First-principles data

Calculations on W₂Nb₂Ti₃N₇ [P3m1, No. 156] with r²SCAN+SOC yield a density of electronic states g(E) within roughly 0.4 eV on either side of the Fermi level of 0.358 states/eV per atom.

With DFT (PBEsol), we obtain for Au₂Fe₇AlZr₂ [P2₁, No. 4] (middle dopant pair) a density of electronic states g(E) within roughly 0.4 eV on either side of the Fermi level of 0.862 states/eV per atom, a degree of spin polarisation around EF of -29.03 %, a total spin magnetic moment of the cell of 24.11 μ_B, a largest atomic spin magnetic moment of 2.014 μ_B and a pair interaction energy E_int (negative values indicate attraction) of 0.010 eV.

Calculations on Au_Pd (12-fold site) in Pd₃SrP [C2/m, No. 12] (on 1 of 18 sublattice sites) with DFT (PBEsol) yield a density of electronic states g(E) within roughly 0.4 eV on either side of the Fermi level of 0.397 states/eV per atom.

With DFT (LDA), we obtain for V_P× (site 1 of 2) in Sc₄P₃Te [P6₃/mmc, No. 194] (48-atom host supercell) a density of electronic states g(E) within roughly 0.4 eV on either side of the Fermi level of 0.349 states/eV per atom.

With DFT (LDA), we obtain for IrFeHf₂ [P4/mmm, No. 123] a density of electronic states g(E) within roughly 0.4 eV on either side of the Fermi level of 0.709 states/eV per atom, a degree of spin polarisation around EF of 25.88 % and a largest atomic spin magnetic moment of 0.911 μ_B.

With DFT (PBEsol), we obtain for Na_Tl× (next to 4 K, 2 Na and 6 Tl) in Tl₁₃Na₃K₈ [R3̄m, No. 166] (24-atom host supercell) a density of electronic states g(E) within roughly 0.4 eV on either side of the Fermi level of 0.428 states/eV per atom.

With hybrid DFT (HSE06), we obtain for Cl_O in uranium oxytelluride [P4/nmm, No. 129] (on 1 of 8 sublattice sites) (remark: doubtful) a density of electronic states g(E) within roughly 0.4 eV on either side of the Fermi level of 0.121 states/eV per atom and a degree of spin polarisation around EF of 92.29 %.

Calculations on Cd substituting for Al in In3Al2P5 [C2/m] (1 in 6) with vdW-DF2 yield a density of electronic states g(E) within roughly 0.4 eV on either side of the Fermi level of 0.469 states/eV per atom.

Calculations on Ni₉Nb₂La [C2/m, No. 12] with DFT (PBEsol) yield a density of electronic states g(E) within roughly 0.4 eV on either side of the Fermi level of 1.130 states/eV per atom.

With r²SCAN+rVV10, we obtain for Co_Pd× in PdCoRh₂Sc₄ [R3̄m, No. 166] (32-atom host supercell) (remark: doubtful: the cells may be in different spin or electronic states, so their differences needn't come from the stated change) a density of electronic states g(E) within roughly 0.4 eV on either side of the Fermi level of 0.426 states/eV per atom and a total spin magnetic moment of the cell of 3.86 μ_B.

Calculations on In3Te2SeS [P-1] with TM yield a density of electronic states g(E) within roughly 0.4 eV on either side of the Fermi level of 0.241 states/eV per atom.

With HISS, we obtain for WNb₂HfC₃ [R3m, No. 160] a density of electronic states g(E) within roughly 0.4 eV on either side of the Fermi level of 0.214 states/eV per atom.

With BEEF-vdW, we obtain for GeCu₂O₄ [Fddd, No. 70] (remark: not the ground state) a density of electronic states g(E) within roughly 0.4 eV on either side of the Fermi level of 0.224 states/eV per atom, a degree of spin polarisation around EF of -1.59 % and a largest atomic spin magnetic moment of 0.572 μ_B. In experiments on GeCu2O4 (I41/amd), the ordered moment is 0.89 μB (for Cu, 2 K, neutron powder diffraction).

Calculations on a neutral Zr-on-Hf antisite in Hf2Zr3Sb3 [P63/mcm] (32-atom cell) with MS-PBEl yield a density of electronic states g(E) within roughly 0.4 eV on either side of the Fermi level of 0.820 states/eV per atom.

With HSE12s, we obtain for Ni2GaS3 [Cc] a density of electronic states g(E) within roughly 0.4 eV on either side of the Fermi level of 0.256 states/eV per atom.

Calculations on a neutral Te-on-Y antisite (next to 3 Se and 3 Te) in Y8PTe4Se3 [R-3m] (32-atom cell) with optPBE-vdW yield a density of electronic states g(E) within roughly 0.4 eV on either side of the Fermi level of 0.378 states/eV per atom.

With hybrid DFT (HSE06), we obtain for Ti_Hf in WNb₃HfC₅ [R3m, No. 160] (on 1 of 4 sublattice sites) (remark: doubtful: the cells may differ in a second way, such as a distortion that only some of them made, so their differences needn't come from the stated change) a density of electronic states g(E) within roughly 0.4 eV on either side of the Fermi level of 0.264 states/eV per atom.

With DFT (PBEsol), we obtain for a neutral Mo vacancy in Ta3Mo [Fm-3m] (32-atom cell) a density of electronic states g(E) within roughly 0.4 eV on either side of the Fermi level of 1.074 states/eV per atom.

With hybrid DFT (HSE06), we obtain for In substituting for Mo in Mo2GaC MAX phase [P63/mmc] (1 in 16) a density of electronic states g(E) within roughly 0.4 eV on either side of the Fermi level of 0.430 states/eV per atom.

With DFT (r2SCAN), we obtain for LaZnGa3 [I4mm] a density of electronic states g(E) within roughly 0.4 eV on either side of the Fermi level of 0.243 states/eV per atom.

With r²SCAN+SOC, we obtain for S substituting for N in Hf6NO [P-31c] (1 in 4) a density of electronic states g(E) within roughly 0.4 eV on either side of the Fermi level of 0.511 states/eV per atom.

With r²SCAN+rVV10, we obtain for V_Mn× (next to 2 Co, 4 Ni and 6 Pd) in Ni₃Pd₂CoMn₂ [Pmm2, No. 25] (32-atom host supercell) a density of electronic states g(E) within roughly 0.4 eV on either side of the Fermi level of 0.686 states/eV per atom, a degree of spin polarisation around EF of -50.76 %, a total spin magnetic moment of the cell of 45.11 μ_B and a largest atomic spin magnetic moment of 3.981 μ_B.

Calculations on a neutral vanadium-on-Co antisite in CoMn₃V₂Si₂ [R3m, No. 160] (32-atom host supercell) with DFT (PBEsol) yield a density of electronic states g(E) within roughly 0.4 eV on either side of the Fermi level of 0.620 states/eV per atom, a degree of spin polarisation around EF of -3.36 %, a total spin magnetic moment of the cell of 1.29 μ_B and a largest atomic spin magnetic moment of 0.438 μ_B.

With DFT (r2SCAN), we obtain for Pt_Ni (site 1 of 5) in GaNi₁₄Mo [P4/mmm, No. 123] (on 1 of 28 sublattice sites) a density of electronic states g(E) within roughly 0.4 eV on either side of the Fermi level of 1.034 states/eV per atom, a degree of spin polarisation around EF of -51.74 %, a total spin magnetic moment of the cell of 12.21 μ_B and a largest atomic spin magnetic moment of 0.949 μ_B.

With AM05, we obtain for AuBa₈N₂ [C2/m, No. 12] a density of electronic states g(E) within roughly 0.4 eV on either side of the Fermi level of 0.577 states/eV per atom.

With DFT (r2SCAN), we obtain for Ca2MgNi2 [P4/mbm] a density of electronic states g(E) within roughly 0.4 eV on either side of the Fermi level of 0.637 states/eV per atom.

Calculations on S_P (5-fold site) in ZnNi₄Ca₂P₃ [C222, No. 21] (on 1 of 9 sublattice sites) with hybrid DFT (HSE06) yield a density of electronic states g(E) within roughly 0.4 eV on either side of the Fermi level of 0.333 states/eV per atom.

With DFT (LDA), we obtain for ordered InTe₀.₅Se₀.₅ [R3̄m, No. 166] a density of electronic states g(E) within roughly 0.4 eV on either side of the Fermi level of 0.484 states/eV per atom.

Calculations on V₇Ge [Pm3̄, No. 200] with DFT (r2SCAN) yield a density of electronic states g(E) within roughly 0.4 eV on either side of the Fermi level of 0.978 states/eV per atom.

With hybrid DFT (HSE06), we obtain for Cu substituting for Ni in Zr2Ni2Ag [P4/mbm] (1 in 12) a density of electronic states g(E) within roughly 0.4 eV on either side of the Fermi level of 0.575 states/eV per atom.

With LAK, we obtain for AlRe₈Zr₃ [P3m1, No. 156] a density of electronic states g(E) within roughly 0.4 eV on either side of the Fermi level of 0.658 states/eV per atom.

With DFT (LDA), we obtain for MoV₂ [Fd3̄m, No. 227] a density of electronic states g(E) within roughly 0.4 eV on either side of the Fermi level of 0.887 states/eV per atom.